Calculated properties

HSE06 gives NbTaW5 (space group Fmm2) a heat of formation of -0.05 eV atom⁻¹. PBEsol gives AgAuCe2Si2 (space group P3m1) (-1.5% strain applied along the [1-100] axis) (remark: doubtful: the average over energy may be far from the value at the Fermi level itself, and can even change the other way) an electronic DOS in a window of about ±0.2 eV centered on the Fermi energy of 2.938 states/eV per atom. In the lab, unstrained FeS (hexagonal) shows an ordered moment of 4 μB (for Fe, neutron diffraction). LDA (VWN) predicts that FeS (space group P-6m2) (fixed TiS cell) has an electronic DOS in a window of about ±0.2 eV centered on the Fermi energy of 0.862 states/eV per atom, a Fermi-surface average of vF of 3.487 10⁵ m/s, a spin polarization near the Fermi level of -15.52 % and a maximum local spin moment of 2.555 Bohr magnetons. optB88-vdW gives LaPbRuSi (space group P2_1/m) (uniaxial ε_[010] = +2%, ε⊥ = 0) an electronic DOS in a window of about ±0.2 eV centered on the Fermi energy of 0.406 states/eV per atom. PBEsol gives Ti5Zr (space group Amm2) an electronic DOS in a window of about ±0.2 eV centered on the Fermi energy of 1.203 states/eV per atom. r2SCAN+D3(BJ)-ATM gives C7H3F2N (space group P2_1/m) (remark: doubtful) a hole conductivity effective mass (directional harmonic mean) of 3.151 mₑ. PBEsol predicts that Cs2MnBr4 (space group I4/mmm) (remark: not the ground state) has a heat of formation of -1.49 eV atom⁻¹. PBEsol predicts that Ge3MoZr4 (space group I4/mcm) (remark: without LO-TO splitting) has an ω_max(Γ) of 272 cm^-1. HSE06 predicts that CsKInBi (space group R3m) (at 2 GPa) has a ΔV/V of -13.42 %. MACE-MPA-0 (machine-learned potential) gives Hg2Zn3S2Te3 (space group R3m) (+1.5% uniaxial strain along [1-100]) a strain energy of 0.817 meV atom⁻¹ and a σ (uniaxial, tension positive) of 0.602 GPa. PBEsol predicts that Pd3Se2 (space group R32) has an electronic DOS in a window of about ±0.2 eV centered on the Fermi energy of 0.358 states/eV per atom, a G_VRH of 34.72 GPa, a Hill-averaged Young's modulus of 94.11 GPa, an elastic stiffness constant C11 of 166.2 GPa, an elastic stiffness constant C12 of 109.1 GPa and an elastic stiffness constant C13 of 66.92 GPa. HSE06 gives 1:2 ordered perovskite Ba3MgO9Ta2 (under an applied pressure of 6 GPa) a ΔV/V of -3.727 %. PET-OMat-S (machine-learned potential) predicts that Au3InBi (space group P3m1) has an average volume per atom of 23.8 A^3/atom. Experimentally, NbNi3 (Pmmn) has a formation enthalpy of -130 kJ/mol (give or take 0.049, by calorimetry). WC gives γ''-NbNi3 (space group I4/mmm) (remark: doubtful: it includes the strain energy of another functional's geometry) a heat of formation of -0.32 eV atom⁻¹. HSE06 predicts that AuInPd2 (space group P4/mmm) has a compression modulus of 147 GPa. PBEsol gives ordered Ba0.75Ca0.25TaIr (space group I4mm) an electronic DOS in a window of about ±0.4 eV centered on the Fermi energy of 0.837 states/eV per atom.